Computed values

Q: What does DFT (r2SCAN) give for Co2Ni4Cu (space group I4/mmm, no. 139)?
A: The compression modulus is 213 GPa.

Q: What does hybrid DFT (HSE06) give for Ca5Sn2As6 (space group Pbam, no. 55)?
A: The mean atomic volume is 26 A^3/atom.

Task: estimate the derived from AMSET without the carriers' screening of phonons (r²SCAN's bands fitted to HSE06's, with spin-orbit coupling), and from the phonons' Boltzmann equation (r²SCAN) result for KNaTe (space group Pnma).
Answer: maximum n-type thermoelectric figure of merit at 600 K (κL scaled from 300 K) 0.146

Q: What does hybrid DFT (HSE06) give for AsF5 (space group P63/mmc)?
A: The theoretical Eg is 7.6 eV.

Q: What does hybrid DFT (HSE06) give for zincblende aluminum nitride?
A: The theoretical Eg (direct) is 5.55 eV.
In experiments on AlN (F-43m), the smallest direct gap is 5.93 eV (film, spectroscopic ellipsometry).

Task: estimate the DFT (r2SCAN) result for ilmenite-type zinc metatitanate (space group R-3, no. 148).
Answer: phonon thermal conductivity κph in the direction where it is highest, from the Boltzmann equation with r2SCAN at 300 K 6.45 W/m-K and relative increase in r²SCAN κ_lat at T = 300 K on removing phonon-isotope scattering 0.82 %

Q: What does DFT (r2SCAN) give for Nb8InC4 (space group C2/m, no. 12)?
A: The intraband plasma energy at the r2SCAN level is 2.79 eV, the r2SCAN square-wire resistivity ρ (w = 8 nm, T = 300 K) is 53.2 μΩ·cm, the r2SCAN electron-phonon resistivity at 77 K in the Ziman approximation is 8.02 μΩ·cm, the τ_Drude (300 K, r2SCAN) is 9.3 fs, the temperature coefficient of resistivity (TCR) due to electron-phonon scattering at 300 K, calculated with r2SCAN is 0.399 % per K and the electrical resistivity anisotropy ratio (max/min) is 2.51.

Task: estimate the DFT (r2SCAN) result for the (131) surface of Fe2Ir (space group Cmcm, no. 63).
Answer: surface formation energy 2.5 J m-2

Q: What does r²SCAN+rVV10 give for Rb2S2 (space group P-62m)?
A: The compression modulus is 20 GPa.

Q: What does hybrid DFT (HSE06) give for NaDyO2 (space group I41/amd, no. 141) (remark: 4f levels left out)?
A: The theoretical Eg (direct) is 5.74 eV.

Q: What does r²SCAN+rVV10 give for the (100) surface of RaAg2GeS4 (space group I-42m) (remark: perhaps lowered by a distortion)?
A: The surface formation energy is 0.5 J m-2.

Task: estimate the AMSET without the carriers' screening of phonons (r²SCAN's bands fitted to HSE06's, with spin-orbit coupling) result for CdZn3S4 (space group Pmn21).
Answer: POP share of the total hole scattering rate at 600 K (pure crystal) 96 %, AMSET peak σS² along the most favorable axis divided by σS² along the least favorable axis at equal p-type doping and 600 K 1.2, (S²σ)_max for hole doping along the highest-PF axis (AMSET, T = 600 K) 11.9 μW/(cm K²), AMSET-predicted p-type electrical conductivity at a carrier density of 10¹⁹ cm⁻³ and T = 600 K 8 S/cm and AMSET carrier mobility at a p-type doping level of 10¹⁹ cm⁻³ and T = 600 K 5 cm² V⁻¹ s⁻¹